Simulation summary

monoclinic potassium hexafluoroyttrate; optB86b-vdW; average volume per atom: 18.5 A^3/atom
europium(III) tungstate [#15]; BLYP; average volume per atom: 15.3 A^3/atom [measured: volume = 13.89 Å³/atom (diffraction)]
gallium(III) chloride [#12]; revTPSS; average volume per atom: 43.8 A^3/atom [measured: volume = 29.31 Å³/atom (diffraction)]
IrAs3 [Im-3]; B3LYP; average volume per atom: 20.0 A^3/atom [measured: volume = 18.97 Å³/atom (diffraction)]
Nb2C [Pnma]; HSE06+D3; average volume per atom: 13.3 A^3/atom
yellow indium monochloride; GGA-PBEsol; average volume per atom: 27.4 A^3/atom [measured: volume = 29.56 Å³/atom (diffraction)]
α-selenium(IV) oxide; vdW-DF3-opt2; average volume per atom: 14.6 A^3/atom [measured: volume = 14.65 Å³/atom (173 K, diffraction)]
rhombohedral perovskite praseodymium orthoaluminate; rev-vdW-DF2; average volume per atom: 10.8 A^3/atom [measured: volume = 10.78 Å³/atom (diffraction)]
CrB-type ZrPd; vdW-DF-cx; average volume per atom: 18.6 A^3/atom
perovskite rubidium cobalt trifluoride; r²SCAN+D3; average volume per atom: 13.8 A^3/atom
C14 ScFe2; revTPSS; average volume per atom: 13.5 A^3/atom [measured: ScFe2 (Fd-3m): volume = 14.53 Å³/atom (diffraction)]
layered lithium cobaltate; vdW-DF3-opt2; average volume per atom: 8.0 A^3/atom [measured: volume = 8.06 Å³/atom (diffraction)]
LiAlSi2O6 [C2/c]; optB88-vdW; average volume per atom: 9.9 A^3/atom [measured: volume = 9.73 Å³/atom (297 K, diffraction)]
Zn3As2 [P42/nmc]; optB86b-vdW; average volume per atom: 20.5 A^3/atom [measured: volume = 20.33 Å³/atom (diffraction)]
tetragonal lanthanum carbide [#139]; SCAN; average volume per atom: 17.0 A^3/atom [measured: volume = 16.95 Å³/atom (diffraction)]
CuSiO3·H2O [#148]; r²SCAN, at 300 K with vibrations; average volume per atom: 10.0 A^3/atom [measured: volume = 9.92 Å³/atom (diffraction)]
rock-salt CaS [Fm-3m]; GGA-PBE; average volume per atom: 23.3 A^3/atom [measured: volume = 23.03 Å³/atom (diffraction)]
LiZnN [F-43m]; AM05; average volume per atom: 9.5 A^3/atom [measured: volume = 9.67 Å³/atom (diffraction)]
hcp Ho [P63/mmc]; optB88-vdW; average volume per atom: 30.3 A^3/atom [measured: volume = 31.12 Å³/atom (diffraction)]
ErAG garnet; rev-vdW-DF2; average volume per atom: 10.8 A^3/atom [measured: volume = 10.78 Å³/atom (293 K, diffraction)]
full-Heusler Co2MnSn; OFR2; average volume per atom: 12.9 A^3/atom [measured: volume = 13.57 Å³/atom (diffraction)]
HoPt2 [#227]; r²SCAN+rVV10; average volume per atom: 18.2 A^3/atom [measured: volume = 18.23 Å³/atom (diffraction)]
EuCdGeSe4 [Ama2]; revPBE+D3; average volume per atom: 25.9 A^3/atom
Heusler Ni2VSn [#225]; GGA-PBEsol; average volume per atom: 13.3 A^3/atom [measured: volume = 13.74 Å³/atom (diffraction)]
γ-Ni31Si12; revPBE; average volume per atom: 11.2 A^3/atom [measured: volume = 11.01 Å³/atom (diffraction)]
monoclinic lithium metaborate; rVV10; average volume per atom: 9.3 A^3/atom [measured: volume = 9.26 Å³/atom (diffraction)]
ZnB12O14(OH)10 [P21/c]; HSE; average volume per atom: 9.1 A^3/atom [measured: volume = 8.94 Å³/atom (296 K, diffraction)]
B1 calcium monoselenide; vdW-DF-cx; average volume per atom: 25.5 A^3/atom
Fe2SiO4 [Pnma]; r²SCANh; average volume per atom: 10.8 A^3/atom [measured: volume = 10.78 Å³/atom (296 K, diffraction)]
Na2Ga2GeS6 [#43]; AM05; average volume per atom: 24.1 A^3/atom [measured: volume = 23.31 Å³/atom (293 K, diffraction)]
pentasilver orthoperiodate [#167]; PBE+D3; average volume per atom: 13.7 A^3/atom [measured: volume = 13.63 Å³/atom (diffraction)]
BaGa2Ge2O8 [#14]; BLYP; average volume per atom: 16.9 A^3/atom [measured: volume = 15.61 Å³/atom (diffraction)]